Simulation summary

1. hexagonal Ba5Re3O15Cl (P63cm): HSE06 magnetic moment per atom 0.00 μ_B/atom
2. orthorhombic (H3O)F (Pnma): r2SCAN+rVV10 enthalpy of formation -1.36 eV atom⁻¹
3. monoclinic MgHf2TaN5 (Cm): HSE06 calculated direct band gap 3.52 eV
4. cubic Cs6HgBiF2 (Fm-3m): r²SCAN magnetic moment per atom 0.10 μ_B/atom
5. trigonal CdRuBr6 (P312): r2SCAN+rVV10 enthalpy of formation -0.59 eV atom⁻¹
6. tetragonal Mn2Ni2GeSb (I-42d): r²SCAN maximum local magnetic moment 3.69 μB, saturation magnetisation μ_0M_s 0.92 T, absolute spin polarisation at the Fermi level 34 %, energy of the lowest non-ferromagnetic order relative to the ferromagnetic state 166 meV per magnetic atom
7. LiTh2N3 (R-3m): r²SCAN crystal density 8.41 g/cm3, energy relative to competing phases 90 meV/atom, cohesive energy 6.13 eV atom⁻¹
8. NpCuPO (P4/nmm): r²SCAN volume per atom 14.8 Å³/atom; vs measured: volume = 14.57 Å³/atom (100 K, diffraction)
9. cubic NbCo (Pm-3m): r²SCAN magnetic moment per atom 0.93 μ_B/atom
10. W3Te2S15 (P1): r2SCAN+rVV10 enthalpy of formation -0.35 eV atom⁻¹
11. tetragonal ErNi4As2 (P42/mnm): r²SCAN mismatch between the occupied Ni d states and those of Pd 0.60 eV
12. Ca2PbI6 (P-31m): HSE06 calculated band-gap energy 4.04 eV
13. rhombohedral Ba2ThP2 (R-3m): linear response in PBEsol electron-phonon coupling constant λ 0.18
14. rhombohedral Mn2FeSbO6 (R3): r²SCAN volume per atom 11.2 Å³/atom
15. rhombohedral SrMg(CO3)2 (R32): r²SCAN crystal density 3.33 g/cm3, cohesive energy 5.88 eV atom⁻¹
16. monoclinic MnO(OH)2 (C2/m): r2SCAN+U volume per atom 8.4 Å³/atom
17. tetragonal Ti2Pt2In (P42/mnm): r²SCAN crystal density 11.67 g/cm3, energy relative to competing phases -29 meV/atom, cohesive energy 5.50 eV atom⁻¹, electronic DOS g(E_F) 0.61 per eV per atom
18. triclinic Hf2SbO6 (P-1): r²SCAN volume per atom 12.7 Å³/atom
19. MgZn2N2 (P-3m1): r2SCAN+rVV10 crystal density 5.65 g/cm3, cohesive energy 3.32 eV atom⁻¹
20. hexagonal NaSnP (P63mc): HSE06 calculated band-gap energy 1.07 eV; vs measured: band gap = 0.95 eV (powder, diffuse reflectance)
21. cubic FeBe4Al (F-43m): PBE bulk modulus B_0 152 GPa
22. LiAgIn2S4 (Pc): HSE06 calculated direct band gap 2.44 eV
23. cubic LaMn3Cr4O12 (Im-3): r2SCAN+U maximum local magnetic moment 3.39 μB, saturation magnetisation μ_0M_s 0.00 T, energy of the lowest non-ferromagnetic order relative to the ferromagnetic state -2 meV per magnetic atom
24. Li3Fe5S8 (P-42m): r2SCAN+rVV10 enthalpy of formation -0.76 eV atom⁻¹
25. orthorhombic Rb2KFeF5 (Pmm2): HSE06 enthalpy of formation -2.75 eV atom⁻¹
26. tetragonal Tl6SeI4 (P4/mnc): r2SCAN+rVV10 crystal density 7.46 g/cm3, energy relative to competing phases -8 meV/atom, cohesive energy 2.71 eV atom⁻¹; vs measured: density = 7.4 g/cm³ (tetragonal)
27. Sr2CuWO6 (I4/m): r2SCAN+rVV10 maximum local magnetic moment 0.70 μB; vs measured: ordered moment = 0.57 μB (for Cu, at 3 K, by neutron diffraction, on a powder)
28. hexagonal TlBiF6 (P-6): r²SCAN bulk modulus B_0 69 GPa
29. monoclinic Cs2Li2MgCrTe4 (C2/m): r²SCAN enthalpy of formation -1.10 eV atom⁻¹
30. CsNbF6 (F-43m): HSE06 enthalpy of formation -3.28 eV atom⁻¹
31. rhombohedral Sr2CuO2Br (R-3m): r2SCAN+rVV10 crystal density 4.43 g/cm3, cohesive energy 4.83 eV atom⁻¹
32. monoclinic TlFeS2 (C2/m): PBE volume per atom 24.8 Å³/atom; vs measured: volume = 23.69 Å³/atom (diffraction)